Calculated properties

Formula & Space group & Case & Method & Remark & Result & experiment \\
\hline
hexagonal Au$_2$B & P6$_3$/mmc & - & SevenNet-0 (machine-learned potential) & doubtful: it relaxed to a cell whose proportions differ from the given one's by over 8%; without LO-TO splitting & highest Γ-point phonon frequency 333 cm^-1 & - \\
cubic Sc$_3$InO & Pm-3m & - & DFT (PBEsol) & - & mean atomic volume 17.0 Å³/atom & - \\
orthorhombic TiRuCN & Pmm2 & - & r2SCAN+SOC & - & ΔH$_f$ -0.26 eV/atom & - \\
Fr2NbSeBr5 & I4mm & - & DFT (PBEsol) & - & effective mass of electrons 1.33 m_0 & - \\
tetragonal CdCuOS & P4/nmm & -1.5% biaxial strain in the (100) plane & DFT (PBEsol) & doubtful & E(ε) − E(0) 2.387 meV/atom & - \\
orthorhombic Zr$_2$NbIr & Ama2 & on the lattice of Ta2NbIr & DFT (PBEsol) & - & electron-phonon interaction constant lambda 0.586; electronic mean free path ℓ at 300 K 3.130 nm & - \\
monoclinic GaB$_3$P$_3$Sb & Cm & - & r2SCAN meta-GGA & without LO-TO splitting & highest Γ-point phonon frequency 728 cm^-1 & - \\
pyrite-type GeN$_2$ & - & +1.5% biaxial strain in the (001) plane & AM05 & - & mean atomic volume 8.9 Å³/atom & - \\
hexagonal Y$_3$CuZn$_3$Si$_2$ & P-62m & - & vdW-DF-cx & - & computed E$_{gap}$ 0.00 eV & - \\
trigonal In$_4$Ga$_2$As$_3$Sb$_3$ & P3m1 & +0.5% uniaxial strain along [1-100] & DFT (PBEsol) & - & mean atomic volume 29.6 Å³/atom & - \\
orthorhombic Ir$_2$PdMg$_3$ & Cmmm & - & r2SCAN meta-GGA & - & lowest q = 0 optical phonon frequency ν$_{opt}$ (minus sign if imaginary) 61.80 cm^-1 & - \\
cubic copper tantalum selenide & P-43m & - & DFT (PBEsol) & - & mean atomic volume 21.2 Å³/atom & - \\
RbLiTeBr6 & P312 & on the lattice of RbLiTeCl6 & DFT (PBEsol) & - & lowest q = 0 optical phonon frequency ν$_{opt}$ (minus sign if imaginary) 26.20 cm^-1; average high-frequency dielectric constant 4.322; n$_{avg}$ (long-wavelength limit, mean over directions) 2.079; extraordinary minus ordinary refractive index -0.249 & - \\
tetragonal ordered Cs$_2$CaMg$_{0.5}$Zn$_{0.5}$As$_2$ & I-42m & - & DFT (PBEsol) & doubtful & average high-frequency dielectric constant 7.489; n$_{avg}$ (long-wavelength limit, mean over directions) 2.737 & - \\
hexagonal zirconium dialuminide & P6/mmm & - & r2SCAN meta-GGA & - & density of electronic states g(E) within roughly 0.4 eV on either side of the Fermi level 0.404 states/eV per atom; largest normal-mode wavenumber at the simulation cell's Brillouin-zone center 432.0 cm^-1 & - \\
Ag3TaSSe3 & R3m & -1.5% biaxial strain in the (0001) plane & rev-vdW-DF2 & - & E(ε) − E(0) 0.983 meV/atom; ⟨σ$_∥$⟩ (tension positive) -0.352 GPa & - \\
4H-gallium selenide & - & - & vdW-DF-cx & - & computed E$_{gap}$ 0.91 eV & GaSe (P63mc): band gap = 2.3 eV (film, 3 layers, 77 K, scanning tunnelling spectroscopy) \\
BeS & P42/mnm & +4.5% biaxial strain in the (001) plane, other dimensions held & B3PW91 & - & computed E$_{gap}$ 5.01 eV & unstrained BeS (F-43m): band gap = 5.5 eV \\
orthorhombic ordered Ga$_{0.2}$Al$_{0.8}$P$_{0.4}$As$_{0.6}$ & Imm2 & - & DFT (PBEsol) & - & ΔH$_f$ -0.46 eV/atom & - \\
monoclinic Al$_5$N$_2$PAs$_2$ & Cm & - & r2SCAN meta-GGA & without LO-TO splitting & highest Γ-point phonon frequency 645 cm^-1 & - \\
monoclinic Zr$_2$Co$_2$FeNi & C2/m & - & SevenNet-0 (machine-learned potential) & - & ΔH$_f$ -0.35 eV/atom & - \\
cubic Li$_2$PtIn & F-43m & - & AM05 & - & mean atomic volume 15.5 Å³/atom & - \\
orthorhombic Pb$_3$SeTe$_2$ & Immm & +1% biaxial strain in the (001) plane & GFN1-xTB (tight binding) & - & E(ε) − E(0) 3.132 meV/atom; ⟨σ$_∥$⟩ (tension positive) 1.709 GPa & - \\
rhombohedral Ir$_4$Ni & R-3m & -2% biaxial strain in the (0001) plane & DFT-LDA & - & density of electronic states g(E) within roughly 0.2 eV on either side of the Fermi level 1.166 states/eV per atom & - \\